Simulation summary

With r2SCAN+rVV10, we obtain for TaOI2Br (Cm) a formation energy of -1.38 eV/atom.

With DFT-r2SCAN, we obtain for Si3O4 (P-1) a formation energy of -2.50 eV/atom.

Calculations on CuFeSi₂N₄ (Pc, #7) with DFT-HSE06 yield a theoretical least direct gap of 2.06 eV.

With r2SCAN+rVV10, we obtain for clinoenstatite (MgSiO3) (P21/c) a volume of 10.3 Å³/atom. In the lab, MgSiO3 (P21/c) shows a volume of 10.41 Å³/atom (diffraction).

Calculations on the (100) surface of francium sodium bismuth bromide Fr₂NaBiBr₆ (Fm-3m, #225) with DFT-r2SCAN yield a surface energy of 0.18 J/m2.

With r2SCAN+rVV10, we obtain for zirconium diselenide (R-3m, #166) a formation energy of -1.56 eV/atom.

With r2SCAN+U, we obtain for FeF3 (P41212) a formation energy of -2.45 eV/atom. Experiment gives FeF3 (trigonal, R-3c) a formation enthalpy of -1042 kJ/mol.

With DFT-r2SCAN, we obtain for the yttrium copper telluride Y₃CuTe₅ (Cm, #8) a density of 5.43 g/cm³, an energy above competing phases of 35 meV/atom and a cohesive energy of 4.46 eV/atom.

With DFT-PBEsol, we obtain for the iridium osmium oxide IrOs₂O₆ (P4₂/mnm, #136) a density of 11.72 g/cm³, an energy above competing phases of -2 meV/atom and a states at Fermi level of 0.54 per eV per atom.

With DFT-r2SCAN, we obtain for Li5Nb6O18 (P1) a volume of 11.0 Å³/atom.

With DFT-r2SCAN, we obtain for the (101) surface of Cs₅CI₄ (P-1, #2) an ionization energy of 4.14 eV.

Calculations on the gallium molybdenum oxide Ga₂Mo₄O₉ (P-3, #147) with r2SCAN+U yield a largest atomic moment of 1.72 μB, a magnetisation of 0.00 T and a lead of parallel spins over the best other order of -273 meV per magnetic atom.